Computed values

PBE run on B2 MgAu finished: lattice constant a = 3.303 Å, density = 10.19 g/cm³, mean distance to the nearest neighbour = 2.861 Å, shortest distance between two atoms = 2.861 Å [lab value: a = 3.26 Å (CsCl type)]
PBEsol run on Mg₂PBr [P6̄m2, hexagonal] finished: lattice constant a = 4.584 Å, lattice constant c = 5.329 Å, density = 2.731 g/cm³, mean distance to the nearest neighbour = 2.647 Å, mean distance from P to its 5 nearest neighbours = 2.654 Å
PBEsol run on ordered In₀.₂₅Ga₀.₇₅N [P3m1, trigonal], P_{N} defect (site 1 of 4), sublattice concentration 1/16 finished: lattice constant a = 3.293 Å, lattice constant c = 10.90 Å, mean distance from the doped site to its 4 nearest neighbours = 2.295 Å, change in volume per atom = 3.714 %
PBEsol run on BiSbSTe₂, ultrathin sheet finished: lattice constant a = 4.158 Å, lattice constant b = 7.221 Å, height between the outermost atoms = 6.944 Å
PBE run on ordered W₀.₅Mo₀.₅Al₅ [P312, trigonal], Pb_{Al} defect (site 2 of 5), sublattice concentration 1/30 finished: lattice constant a = 4.966 Å, lattice constant c = 8.918 Å, mean distance from the doped site to its 12 nearest neighbours = 2.912 Å, change in volume per atom = 2.603 %
PBE run on PbCdSTe [R3m, rhombohedral] finished: lattice constant a = 4.271 Å, lattice constant c = 21.02 Å
r2SCAN run on Ta₂O₅ [Cmmm, orthorhombic], N_{O} defect (site 3 of 3), sublattice concentration 1/20 finished: lattice constant a = 3.831 Å, lattice constant b = 13.12 Å, lattice constant c = 3.862 Å, mean distance from the doped site to its 2 nearest neighbours = 1.951 Å, change in volume per atom = 0.602 %
PBEsol run on 3R-YCuO₂ finished: lattice constant a = 3.511 Å, lattice constant c = 16.93 Å, density = 5.082 g/cm³, mean distance to the nearest neighbour = 1.922 Å, mean distance from Y to its 6 nearest neighbours = 2.268 Å [lab value: a = 3.53, c = 17.13 Å (3-layer polytype, powder)]
r2SCAN run on ordered Mg₀.₈Zn₀.₂O [C2/m, monoclinic] finished: lattice constant a = 9.876 Å, lattice constant b = 2.980 Å, lattice constant c = 7.295 Å, density = 4.313 g/cm³, mean distance to the nearest neighbour = 2.097 Å, β of the conventional cell = 119.5 °
PBEsol run on CdSnSb₂ [P3m1, trigonal] finished: lattice constant a = 4.605 Å, lattice constant c = 7.494 Å, density = 5.727 g/cm³, mean distance to the nearest neighbour = 2.786 Å, shortest distance between two atoms = 2.729 Å
PBEsol run on B1 YSb, La_{Y} defect, sublattice concentration 1/16 finished: lattice constant a = 6.142 Å, mean distance from the doped site to its 6 nearest neighbours = 3.129 Å, change in volume per atom = 1.101 %
PBEsol run on FeCoNi₂ [Cm, monoclinic] finished: lattice constant a = 4.252 Å, lattice constant b = 2.454 Å, lattice constant c = 8.215 Å, density = 9.131 g/cm³, mean distance to the nearest neighbour = 2.447 Å, mean distance from Fe to its 12 nearest neighbours = 2.468 Å
PBE+D3(BJ) run on 2H-MoS₂ [P6₃/mmc, hexagonal], Fe_{Mo} defect, 1-in-8 doping, with +2.4% equibiaxial strain parallel to (0001) finished: lattice constant a = 3.224 Å, lattice constant c = 11.90 Å, mean distance from the doped site to its 6 nearest neighbours = 2.346 Å, change in volume per atom = -0.594 %
r2SCAN run on CsOs2O6 [I41/amd] finished: lattice constant a = 7.177 Å, lattice constant c = 10.15 Å
PBE+D3(BJ) run on NbWS₄ [Cm, monoclinic] finished: lattice constant a = 11.92 Å, lattice constant b = 3.230 Å, lattice constant c = 5.609 Å, density = 6.309 g/cm³, mean distance to the nearest neighbour = 2.417 Å, β of the conventional cell = 99.15 °
PBEsol run on LiScTaS₄ [P2/m, monoclinic] finished: lattice constant a = 6.074 Å, lattice constant b = 3.470 Å, lattice constant c = 6.362 Å, β of the conventional cell = 106.5 °